First-principles data

Within DFT (PBEsol), AlInWO6 in P312 is found to have a hole effective mass (harmonic mean over directions) of 0.921 m₀, a G_VRH of 127.5 GPa, an aggregate Young's modulus Y (VRH) of 322.7 GPa, a highest phonon frequency at q = 0 for the cell used in the calculation of 830.9 cm-1, an enthalpy of mixing ΔH_mix from the P3̄1m end members Al₂WO₆ and In₂WO₆ of 33.20 meV/atom and a polycrystalline Poisson's ratio ν (Hill average) of 0.265. Ag1 O2 Sr1 in P4/mmm was studied in SevenNet-l3i5 (machine-learned potential), where its elastic modulus C44 equals 18.66 GPa, its polycrystalline Poisson's ratio ν (Hill average) equals 0.288, its longitudinal wave velocity of the polycrystalline aggregate equals 4.788 km/s, its polycrystalline transverse sound velocity equals 2.613 km/s and its Debye characteristic temperature from elastic data equals 347.9 K. Al4 Ni1 Si1 in P4/mmm was studied in LAK, where its electronic density of states near the Fermi level (within about 0.2 eV) equals 0.287 states/eV per atom. B2 rhodium aluminide (biaxial ε_∥ = -3%, (110) plane) was studied in r2SCAN+rVV10, where its mean atomic volume equals 12.7 Å3/atom. N2 Ta1 W1 in Pmn2₁ was studied in rMS-RPBEl, where its E_form equals -0.17 eV atom⁻¹. Within hybrid DFT (HSE06), In1 Ni2 Ta1 in Fm3̄m is found to have an E_form of -0.23 eV atom⁻¹. Within MS-PBEl, Pt1 Rh1 Ta1 in Imm2 is found to have an electronic density of states near the Fermi level (within about 0.2 eV) of 0.663 states/eV per atom and an avg. Fermi velocity v_F of 4.706 10⁵ m/s. Within hybrid DFT (HSE06), Ba1 Ga1 Pd1 Si2 in I4mm is found to have a minimum optical phonon frequency ω_min at the Γ point (imaginary modes negative) of 78.12 cm-1. Cu1 Pd5 in P6̄2m was studied in DFT (r2SCAN), where its mean atomic volume equals 14.5 Å3/atom. ordered Ga₀.₂In₀.₈As in Cm was studied in hybrid DFT (HSE06), where its computed min. direct gap equals 0.504 eV. When Ga0.2In0.8As (alloy, zinc blende, F-43m) is measured, the band gap is 0.51 eV (film, 300 K, photoluminescence). Ga1 O1 P1 Sr1 in P3m1 was studied in mBEEF, where its mean atomic volume equals 19.9 Å3/atom. Within GW (G0W0 from HSE06), 1T-tin(IV) selenide (biaxial ε_∥ = -1.5%, (0001) plane) is found to have a computed min. direct gap of 2.075 eV. Measurements on unstrained SnSe2 (CdI2 type, P-3m1) find a smallest direct gap of 1.97 eV (single crystal, 77 K, allowed direct transitions, optical absorption edge). Within DFT (r2SCAN), Al1 C2 Hf2 Zr3 in P3m1 (lattice fixed to that of Zr₃Ta₂AlC₂) is found to have a computed bandgap of 0.00 eV. Ag2 Ca3 Pd1 in P4/mmm was studied in PET-MAD-S 1.6 (machine-learned potential), where its G_VRH equals 19.04 GPa, its aggregate Young's modulus Y (VRH) equals 50.49 GPa, its elastic modulus C11 equals 72.47 GPa, its elastic modulus C12 equals 36.78 GPa, its elastic modulus C13 equals 37.89 GPa and its elastic modulus C33 equals 66.00 GPa. Cs2CdS2 in Ibam (-1.6% biaxial strain in the (010) plane) was studied in r2SCAN50, where its computed bandgap equals 5.81 eV. Within hybrid DFT (HSE06), Ga2 Mo1 V1 Zr2 in P4̄m2 is found to have a minimum optical phonon frequency ω_min at the Γ point (imaginary modes negative) of 116.5 cm-1.